Computed values

alpha-Ti (space group P63/mmc) (-1.6% biaxial strain in the (0001) plane) was studied in DFT-PBE, where its volume equals 17.1 Å³ per atom. Experimentally, unstrained Ti (P63/mmc) has a volume of 17.66 Å³/atom (diffraction).
GaIn4BN6 (space group Cm) was studied in DFT-PBEsol, where its volume equals 12.6 Å³ per atom.
Within DFT-PBEsol, AlTa3C2 (space group P6_3/mmc) (biaxially strained by -0.75% in the (10-10) plane) is found to have a volume of 12.9 Å³ per atom. Experimentally, unstrained AlTa3C2 (P63/mmc) has a volume of 13.18 Å³/atom (293 K, diffraction).
SrZnAsF (space group P4/nmm) was studied in PBE+D4, where its volume equals 19.2 Å³ per atom.
Within PBE+D3(BJ), MoW3S8 (space group Imm2) (+0.8% biaxial strain in the (001) plane) is found to have a volume of 17.6 Å³ per atom.
Hg2Cd2S3Se (space group P3m1) was studied in DFT-PBE, where its volume equals 27.5 Å³ per atom.
ordered W0.5Mo0.5Se2 (space group Pmmn) (biaxially strained by +0.5% in the (010) plane) was studied in PBE+D3(BJ), where its volume equals 20.0 Å³ per atom.
Within DFT-PBEsol, antiperovskite BiCa3N is found to have a volume of 22.8 Å³ per atom. Measurements on BiCa3N (Pm-3m) find a volume of 23.36 Å³/atom (diffraction).
SnSbCl (space group P3m1) was studied in DFT-PBE, where its volume equals 32.1 Å³ per atom.
Within PET-OMAD-S (machine-learned potential), cubic cesium lead bromide (uniaxial strain ε = +3% along [110]) is found to have a volume of 40.7 Å³ per atom. In experiments on unstrained CsPbBr3 (Pm-3m), the volume is 40.45 Å³/atom (diffraction).
ordered W0.5Mo0.5S2 (space group P-6m2) (uniaxial strain ε = +2.4% along [11-20]) was studied in PET-OMAD-S+D3(BJ) (machine-learned potential), where its volume equals 16.6 Å³ per atom.
HfTa2Nb2C5 (space group R-3m) (-4.5% biaxial strain in the (0001) plane) was studied in PET-MAD-S 1.6 (machine-learned potential), where its volume equals 10.8 Å³ per atom.